Calculated properties

ScBi2FeO6 [R3] / SevenNet-l3i5 (machine-learned potential) / K_0 104 GPa
ScGa3Al2P6 [P3m1] / PBE / average electron effective mass 0.70 mₑ
YAlN2 [R-3m] / PBEsol / calculated E_g 0.26 eV
Na2LiTe3 [Cmcm] / PET-MAD-S 1.6 (machine-learned potential) / atomic volume 29.7 Å3/atom
ZrSiH3 [Cmcm] / PBEsol (remark: doubtful: it includes the strain energy of another functional's geometry) / heat of formation -0.31 eV atom⁻¹
BaCaZrTiO6 [F-43m] / PBE / average electron effective mass 0.62 mₑ
Ge2PBr, isolated sheet, +1% biaxial strain in its plane / PBEsol (remark: without LO-TO splitting) / top zone-centre optical mode 372 cm^-1
Ga3NPAs [P3m1], +2.4% biaxial strain in the (11-20) plane, other dimensions held / PBE / density of states within about 0.2 eV of the Fermi energy 0.093 states/eV per atom / energy relative to the unstrained structure 11.84 meV/atom / average in-plane normal stress (+ tensile, − compressive) 4.015 GPa
ScAl3O6 [R32], R32 order with 50% unlike pairs / PBE (remark: doubtful: it includes the strain energy of another functional's geometry) / heat of formation -3.06 eV atom⁻¹
MoCoNiSi6 [I4mm] / MACE-MPA-0 (machine-learned potential) / isotropic shear modulus μ (Hill approximation) 60.52 GPa / Young's modulus E in the Hill approximation 161.4 GPa / elastic modulus C11 189.5 GPa / elastic modulus C12 128.3 GPa / elastic modulus C13 152.2 GPa / elastic modulus C33 243.9 GPa
Sr2ZrSnO6 [Amm2] / PBEsol / softest optical mode frequency at q = 0 (negative if unstable) 25.06 cm^-1
CdInS2Cl [P2/m] / r2SCAN / average electron effective mass 0.22 mₑ
Hf2Mo2CN3 [P-6m2] / PET-MAD-S 1.6 (machine-learned potential) / K_0 276 GPa
FeIrMn2 [Fm-3m], +1% uniaxial strain along [001] / MS2 / net magnetization 1.76 μB/atom
B20 NiSi [P213], +2% uniaxial strain along [001], other dimensions held / r2SCAN / density of states within about 0.2 eV of the Fermi energy 0.316 states/eV per atom
zinc-blende GaBi [F-43m], -2% biaxial strain in the (110) plane / PET-MAD-S 1.6 (machine-learned potential) / softest optical mode frequency at q = 0 (negative if unstable) 191.0 cm^-1
TlBiS2 [R-3m], at 0.5 GPa / PET-OMAD-S (machine-learned potential) / atomic volume 25.8 Å3/atom [experimental value: TlBiS2 (R-3m) at ambient pressure: volume = 26.59 Å³/atom (295 K, diffraction)]
MnSb2F12, isolated sheet, +0.75% uniaxial strain in its plane, at right angles to a shortest lattice vector / r2SCAN+rVV10 / net magnetization 0.33 μB/atom
Zn4SSe2Te [P3m1], +2.4% biaxial strain in the (0001) plane, other dimensions held / PBEsol+D3(BJ) / hole eff. mass (directional harmonic avg.) 0.264 mₑ / energy relative to the unstrained structure 10.82 meV/atom / average in-plane normal stress (+ tensile, − compressive) 3.436 GPa
HfZr2CN2 [I4mm], +2.4% biaxial strain in the (001) plane / PBE / density of states within about 0.2 eV of the Fermi energy 0.287 states/eV per atom / energy relative to the unstrained structure 23.33 meV/atom / average in-plane normal stress (+ tensile, − compressive) 11.93 GPa
CuAlO2 [P3m1] / LDA+U / calculated E_g 0.00 eV
SnGeSe4 [P-3m1] / LDA / N(E_F) 0.220 states/eV per atom
InAl3P2As2 [Pmm2], +3% biaxial strain in the (010) plane / PBEsol (remark: doubtful) / mean electronic dielectric constant ε_∞ 10.15
WSTe [R3m], +0.5% biaxial strain in the (0001) plane / PET-OMat-S+D3(BJ) (machine-learned potential) (remark: without LO-TO splitting) / top zone-centre optical mode 396 cm^-1